Calculated properties

| crystal | space group | system | theory | remark | result | experimental value |
|---|---|---|---|---|---|---|
| tetragonal MgYAu2 | P4/mmm | - | PBEsol | - | DOS within ~0.2 eV of E_F 0.479 states/eV per atom; ⟨v_F⟩ 7.013 10⁵ m/s; Hill-averaged shear modulus G_H 32.50 GPa; E_VRH 86.90 GPa; energy relative to the P63/mmc phase 54.89 meV atom⁻¹; ν_VRH 0.337 | - |
| orthorhombic FeCo4Ni3 | Pmm2 | - | BLYP | - | magnetic moment 1.3 μB/atom | - |
| orthorhombic BaCa2Sn | Cmcm | - | AM05 | - | atomic volume 38 Å^3/atom | - |
| RbReO4 | I41/a | +2% biaxial strain in the (100) plane | PBEsol0 | - | calculated E_g^dir 6.444 eV | - |
| triclinic SrAg2GeS2Se2 | P1 | biaxial ε_∥ = -3%, (010) plane | GW (G0W0 from HSE06) | - | calculated E_g^dir 1.425 eV | - |
| rhombohedral Al7As3Bi4 | R3m | - | HSE06 | doubtful: it includes the strain energy of another functional's geometry | formation energy -0.2 eV per atom | - |
| rhombohedral CaBiSbB2O7 | R3 | - | HSE06 | - | electron effective mass 0.57 mₑ | - |
| orthorhombic C14H8N2Se3 | Pca2_1 | at 8 gigapascals | rVV10 | - | calculated E_g^dir 1.048 eV | - |
| orthorhombic TaSe2 | Fmm2 | - | optB86b-vdW | - | DOS within ~0.2 eV of E_F 0.817 states/eV per atom; ⟨v_F⟩ 2.615 10⁵ m/s | - |
| NbSi2 | P6/mmm | - | r²SCAN | - | Hill-averaged shear modulus G_H 52.06 GPa; E_VRH 141.3 GPa; energy relative to the P6422 phase 509.6 meV atom⁻¹; ν_VRH 0.357 | NbSi2 (P6222): shear modulus 153.2 GPa (single crystal, resonant ultrasound spectroscopy), Young's modulus 362 GPa; NbSi2 (P6422): Poisson's ratio 0.18 (single crystal, isotropic average of resonant ultrasound elastic constants) |
| NbSn | I4/mmm | - | r2SCAN+rVV10 | - | DOS within ~0.2 eV of E_F 0.664 states/eV per atom; ⟨v_F⟩ 3.593 10⁵ m/s | - |
| trigonal Mg2BeCd3Se6 | P3m1 | - | r²SCAN | - | formation energy -1.0 eV per atom | - |